DFT results

Ca1 Cd3 Sb4 Sr2 [I-42d] by DFT-r2SCAN -> volume 29 Å³/atom
In1 Na7 S3 [I4/mmm] by DFT-r2SCAN -> volume 24 Å³/atom
Hf2 K1 La1 O6 [R3] by DFT-r2SCAN -> volume 14 Å³/atom
VCuBe4 [R-3m] by DFT-r2SCAN -> volume 9 Å³/atom
Zr4Ru3Os [I4/mmm] by DFT-r2SCAN -> volume 17 Å³/atom
cubic Y2O3 [Ia-3] by DFT-r2SCAN -> volume 15 Å³/atom; vs measured: volume = 14.87 Å³/atom (diffraction)
O5 Te1 W1 [P2_1] by DFT-r2SCAN -> volume 15 Å³/atom
Ho1 K1 S2 [P6_3/mmc] by r2SCAN+rVV10 -> volume 25 Å³/atom; vs measured: Ho1 K1 S2 (R-3m): volume = 25.39 Å³/atom (303 K, diffraction)